Crystal; Space group; System; observed; Method; Volume [Å^3/atom]
beta-PbLi; Pm3̄m; -; volume 21.84 Å³/atom (diffraction); PBE; 22.8
AlCuTi₂; P4/mmm; -; -; r2SCAN; 15.0
graphite (C); P63/mmc; +2.4% biaxial strain in the (0001) plane; unstrained C (P63/mmc): volume 8.82 Å³/atom (diffraction); GFN1-xTB (tight binding); 8.9
LiBaBi; P63/mmc; -; -; MS2; 32.9
ZnSiN2; P3m1; -; -; PET-OMAD-S+D3(BJ) (machine-learned potential); 10.3
RhNb; P4/mmm; -; volume 15.38 Å³/atom (diffraction); r2SCAN; 15.6
MoRu2Al; P4/mmm; -; -; PBEsol; 13.9
rock-salt LiCl; Fm-3m; -; volume 17.00 Å³/atom (diffraction); PBE; 17.1
zinc-blende CdSe; F4̄3m; -; CdSe (P63mc): volume 28.05 Å³/atom (diffraction); PET-OMAD-S (machine-learned potential); 28.1
NbVC₂; P6̄m2; -; -; r2SCAN; 11.9
MoWNb; I4mm; -; -; PBEsol; 16.1
cubic TaC; -; under 12 GPa pressure; TaC (Fm-3m) at ambient pressure: volume 11.04 Å³/atom (diffraction); r2SCAN; 10.7
TiN; -; -2.4% uniaxial deformation along [110]; unstrained TiN (Fm-3m): volume 9.49 Å³/atom (diffraction); GFN1-xTB (tight binding); 9.1
2H-SiC; -; (112̄0) biaxial strain, ε = +1.6%; unstrained SiC (P63mc): volume 10.34 Å³/atom (diffraction); PBEsol; 10.6
hcp Re; -; -; volume 14.71 Å³/atom (diffraction); optB88-vdW; 15.0
PtS; P42/mmc; at 8 GPa; PtS (P42/mmc) at ambient pressure: volume 18.36 Å³/atom (diffraction); PET-MAD-S 1.6 (machine-learned potential); 17.5
ordered Sc₀.₇₅Al₀.₂₅N; R3̄m; -; -; LDA; 10.2
zinc-blende ZnS; F-43m; -; volume 20.51 Å³/atom (diffraction); Stillinger-Weber (force field); 19.7
w-BN; -; -; BN (F-43m): volume 5.91 Å³/atom (diffraction); non-SCC DFTB (tight binding); 6.4
rock-salt SrSe; -; +1.5% uniaxial deformation along [001]; unstrained SrSe (Fm-3m): volume 30.23 Å³/atom (diffraction); PET-OMAD-S (machine-learned potential); 30.1
chalcopyrite AlAgSe₂; I4̄2d; -; volume 23.83 Å³/atom (diffraction); PBE; 25.3
La4Bi3Sb; Pm-3m; -; -; PBEsol; 34.8
ScPt2; Fd-3m; -; -; PET-OMAD-S (machine-learned potential); 17.0
NiMgAs; F4̄3m; -; -; LDA; 15.1